trigonal Li₁₀Ca₂Te₃Se₄ in P3̄m1 by r²SCAN+rVV10 => computed electronic band gap 2.21 eV
triclinic Mg₂HgSn₃I₁₂ in P1̄ by HSE06 => computed electronic band gap 1.83 eV
orthorhombic Ba₂ZnS₃ in Pnma by r2SCAN => computed electronic band gap 2.37 eV [lab value: band gap 3.18 eV (powder, optical absorption spectrum)]
monoclinic LaB₅C₃NH₃ in Cm by HSE06 => computed electronic band gap 1.20 eV